Simulation summary

Within BEEF-vdW, FeCo2Sn4 (space group I4/mmm) is found to have an average volume per atom of 18 Å³ per atom.
Within PET-MAD-S 1.6 (machine-learned potential), LuNi2B2C (space group I4/mmm, tetragonal) is found to have an average volume per atom of 10 Å³ per atom.
Within HSE06, LiVSe3 (space group Cm, monoclinic) is found to have an average volume per atom of 26 Å³ per atom.
PdAuCuSn (space group P-1, triclinic) was studied in HSE06, where its average volume per atom equals 16 Å³ per atom.
Hf5TiIn2 (space group C222) was studied in r2SCAN+D3(BJ)-ATM, where its average volume per atom equals 21 Å³ per atom.
Hg4SSeTe2 (space group I-42m, tetragonal) (+1.2% uniaxial strain along [110]) was studied in BEEF-vdW, where its average volume per atom equals 34 Å³ per atom.
AlB3N3As (space group R3m, rhombohedral) was studied in GFN1-xTB (tight binding), where its average volume per atom equals 9 Å³ per atom.
bismuthinite (Bi2S3) (space group Pnma, orthorhombic) (-2.4% uniaxial strain along [001]) was studied in HSE06+D3(BJ), where its average volume per atom equals 23 Å³ per atom. Experimentally, unstrained Bi2S3 (Pnma) has a volume of 24.91 Å³/atom (diffraction).
Within LDA, RbLiZnO2 (space group I-4m2) is found to have an average volume per atom of 13 Å³ per atom.
Within LDA, Ga2Se3S2 (space group Cm, monoclinic) is found to have an average volume per atom of 22 Å³ per atom.
AlPd3 (space group Pm-3m, cubic) was studied in PBEsol, where its average volume per atom equals 14 Å³ per atom.
HfTiV2Ge2 (space group I4mm, tetragonal) was studied in PBEsol, where its average volume per atom equals 15 Å³ per atom.
Within HSE06, Zn2CdHgS3Se (space group Pm, monoclinic) is found to have an average volume per atom of 23 Å³ per atom.
TiTa3Nb4 (space group P4/mmm, tetragonal) was studied in HSE06, where its average volume per atom equals 18 Å³ per atom.
Zn3Cd2In2S8 (space group F222) (-2.4% biaxial strain in the (001) plane) was studied in PBEsol, where its average volume per atom equals 22 Å³ per atom.
Within r²SCAN, Pt3Cu2 (space group R-3m, rhombohedral) (at 12 GPa) is found to have an average volume per atom of 13 Å³ per atom.
Within PBEsol, La2ScZrP4 (space group P2/m, monoclinic) is found to have an average volume per atom of 22 Å³ per atom.
VNi2Ga (space group P4/mmm) was studied in PET-OMat-S (machine-learned potential), where its average volume per atom equals 12 Å³ per atom. When VNi2Ga (Fm-3m) is measured, the volume is 12.23 Å³/atom (diffraction).
Ru2Ga3 (space group I4/mmm) (+1.5% uniaxial strain along [100]) was studied in rev-vdW-DF2, where its average volume per atom equals 14 Å³ per atom.
Within PBEsol, Sc3AlN4 (space group C2/m) is found to have an average volume per atom of 10 Å³ per atom.
Within PBEsol, Ag2TiSTe2 (space group Cmc2_1, orthorhombic) (remark: doubtful: a reported test of magnetic order or of stability may not show what is said of it) is found to have an average volume per atom of 23 Å³ per atom.
LaPdGe2Si (space group I4mm, tetragonal) (+2% biaxial strain in the (100) plane) was studied in LDA, where its average volume per atom equals 19 Å³ per atom.
NaTaOCl4 (space group C2, monoclinic) was studied in rVV10, where its average volume per atom equals 23 Å³ per atom.
Within r²SCAN, Nb2BC (space group Amm2, orthorhombic) is found to have an average volume per atom of 11 Å³ per atom.
Within HISS, FeIr2Rh (space group I-4m2) (at 6 GPa) is found to have an average volume per atom of 13 Å³ per atom.
SnGe2Si6C (space group Cm, monoclinic) was studied in PBEsol, where its average volume per atom equals 20 Å³ per atom.
Mo2GaC MAX phase (space group P6_3/mmc, hexagonal) (-1% uniaxial strain along [1-100]) was studied in r²SCAN, where its average volume per atom equals 13 Å³ per atom.
Sc2MnAuC (space group P4/mmm, tetragonal) was studied in HSE06 (remark: not the ground state), where its average volume per atom equals 16 Å³ per atom.
Sc2CuO4 (space group P4/ncc, tetragonal) was studied in SevenNet-0 (machine-learned potential) (remark: not the ground state), where its average volume per atom equals 11 Å³ per atom.
Within PET-MAD-S 1.6+D3(BJ) (machine-learned potential), 1T-HfSe2 (space group P-3m1, trigonal) (at 1 GPa) is found to have an average volume per atom of 24 Å³ per atom.
Within HISS, Sr4N2BrI (space group R-3m) is found to have an average volume per atom of 25 Å³ per atom.
Within HISS, Cu4Hg2SiGeS8 (space group Pm, monoclinic) is found to have an average volume per atom of 20 Å³ per atom.